{"compound": "rhombohedral SnS2 (tin disulfide)", "space_group": "R-3m", "system": "+4.5% uniaxial strain parallel to [1-100]", "method": "PET-MAD-S 1.6+D3(BJ) (machine-learned potential)", "min. optical phonon freq. at Γ (imag. as negative) [1/cm]": 23.73}
{"compound": "tetragonal NbRh", "space_group": "P4/mmm", "system": "biaxially strained by -0.8% in the (100) plane", "method": "r²SCAN", "lattice parameter c [angstrom]": 3.820, "ρ [g/cc]": 10.49, "avg. NN distance rNN [angstrom]": 2.776, "minimum first-shell distance around Rh [angstrom]": 2.776, "maximum first-shell bond length around rhodium [angstrom]": 2.870, "strain along the (100) plane normal [%]": 0.727, "expt.": "unstrained NbRh (P4/mmm): a = 2.842, c = 3.809 Å (diffraction)"}
{"compound": "B2 ruthenium aluminide", "system": "biaxially strained by +1.5% in the (110) plane", "method": "r²SCAN", "density of electronic states g(E) within roughly 0.2 eV on either side of the Fermi level [states/eV per atom]": 0.780, "Fermi-surface average of vF [10⁵ m/s]": 5.662, "E_strained − E_unstrained [meV per atom]": 7.705, "average in-plane stress (tensile positive) [GPa]": 5.991}
{"compound": "cubic Rb2NaRhF6", "space_group": "Fm-3m", "method": "B1WC", "calculated direct gap Eg,dir [eV]": 4.043}
{"compound": "cubic Fr2MoAgI6", "space_group": "Fm-3m", "method": "B1WC", "total magnetic moment per atom [μB/atom]": 0.30}
{"compound": "hexagonal BN (boron nitride)", "space_group": "P-6m2", "method": "r²SCAN+rVV10", "remark": "without LO-TO splitting", "highest Γ-point phonon frequency [1/cm]": 1375, "expt.": "BN (hexagonal, AA' stacking, P63/mmc): highest zone-centre phonon = 1366 cm⁻¹ (Raman spectroscopy)"}
{"compound": "trigonal CaBiAsO6", "space_group": "P312", "system": "biaxially strained by -1% in the (11-20) plane", "method": "r²SCAN", "lattice parameter c [angstrom]": 4.976, "ρ [g/cc]": 5.991, "avg. NN distance rNN [angstrom]": 1.933, "minimum first-shell distance around Ca [angstrom]": 2.374, "maximum first-shell bond length around calcium [angstrom]": 2.392, "strain along the (11-20) plane normal [%]": 0.736}
{"compound": "hexagonal SrPdCu4", "space_group": "P-6m2", "method": "GGA-PBEsol", "remark": "without LO-TO splitting", "highest Γ-point phonon frequency [1/cm]": 249}
{"compound": "hexagonal PdAg", "space_group": "P-6m2", "method": "PET-OMAD-S (machine-learned potential)", "average volume per atom [Å³/atom]": 15.5}
{"compound": "monoclinic ScAgSe2", "space_group": "P2/m", "method": "GGA-PBEsol", "hole effective mass (harmonic mean over directions) [m_0]": 0.285, "Hill-averaged shear modulus GH [GPa]": 20.93, "E_VRH [GPa]": 56.11, "Poisson's ratio (Hill)": 0.341, "vL (polycrystal) [km s⁻¹]": 3.914}
{"compound": "AlSiP", "space_group": "R3m", "method": "DD-PBE0", "calculated direct gap Eg,dir [eV]": 2.398}
{"compound": "trigonal Nb2TiSiC4", "space_group": "P3m1", "method": "GGA-PBEsol", "density of electronic states g(E) within roughly 0.2 eV on either side of the Fermi level [states/eV per atom]": 0.420, "Hill-averaged shear modulus GH [GPa]": 48.91, "E_VRH [GPa]": 135.1, "elastic stiffness c11 [GPa]": 287.5, "elastic stiffness c12 [GPa]": 139.6, "elastic stiffness c13 [GPa]": 173.7}
{"compound": "stannite copper zinc germanium selenide", "space_group": "I-42m", "system": "-2.4% uniaxial strain parallel to [100]", "method": "r²SCAN", "E_strained − E_unstrained [meV per atom]": 1.979, "uniaxial stress σ (positive in tension) [GPa]": -1.189}
{"compound": "Ba4Hf3O10", "space_group": "I4/mmm", "method": "OFR2", "average volume per atom [Å³/atom]": 15.1}
{"compound": "cubic Ba2P", "space_group": "Fm-3m", "method": "LDA", "elastic stiffness c44 [GPa]": 4.79, "Poisson's ratio (Hill)": 0.383, "vL (polycrystal) [km s⁻¹]": 3.118, "transverse sound velocity vt of the polycrystalline aggregate [km s⁻¹]": 1.357, "θD^el [K]": 139.5}
{"compound": "AgCuO2", "space_group": "C2/m", "method": "HSEsol+SOC", "remark": "doubtful", "calculated VBM–CBM gap [eV]": 0.69}